DFT results

Crystal; Symmetry; System; Functional; Remark; Result; experiment
monoclinic LaYNb2O8 (lanthanum yttrium niobium oxide); C2, No. 5; neutral Va(Nb) (site 2 of 2), 24-atom cell; r2SCAN; -; "M_tot per cell 5 μB; maximum spin magnetic moment on a single atom 1.286 μB"; -
TaNbO5; Pmn21; -; CHGNet 0.3.0 (machine-learned potential); -; cell volume per atom 14.4 Å^3/atom; -
(110) tetragonal TeSe surface; P4/mmm, No. 123; 14.3 Å film; optB88-vdW; -; theoretical energy band gap 0.00 eV; bulk Se0.5Te0.5 (alloy, P3121): optical gap = 0.75 eV (approximate, nominal composition, optical absorption)
rhombohedral ScBi2AlO6 (scandium bismuth aluminum oxide); R3, No. 146; Cd(Bi) (site 1 of 2), 25% Cd; r2SCAN; -; "M_tot per cell 1 μB; maximum spin magnetic moment on a single atom 0.206 μB"; -
(110) α-copper indium diselenide surface; -; 4.1 Å film; PBE; -; ionisation energy 5.04 eV; CuInSe2 (I-42d): ionisation energy = 5.65 eV (single crystal, (011) face, photoelectron spectroscopy)
tetragonal WMoGe2Si2; P4mm, No. 99; -; PBE; -; bulk elastic modulus 189 GPa; -
monoclinic PtPdCu2 intermetallic; C2/m, No. 12; -; SevenNet-l3i5 (machine-learned potential); -; cell volume per atom 13.9 Å^3/atom; -
Pb3Sn2GeP6; P31m; -; PBEsol0; doubtful: it includes the strain energy of another functional's geometry; mixing energy relative to PbSnP2 and PbGeP2 in the P3m1 structure -4.475 meV atom⁻¹; -
In2Ga4Se3Te2S; -; atomically thin sheet; HSE06@PBE; -; theoretical energy band gap 2.60 eV; -
trigonal Sn2GeSi9; P31m, No. 157; neutral Cu(i), 36-atom cell; PBEsol; -; theoretical occupied-unoccupied gap 0.000 eV; -
hexagonal MoPI; P63mc, No. 186; atomically thin sheet, 4 layers; PBE+D3(BJ); doubtful; WF 5.19 eV; -
tetragonal Au2CuSn intermetallic; P4mm, No. 99; (110) face, 5.0 Å film; PBE; -; WF 4.60 eV; -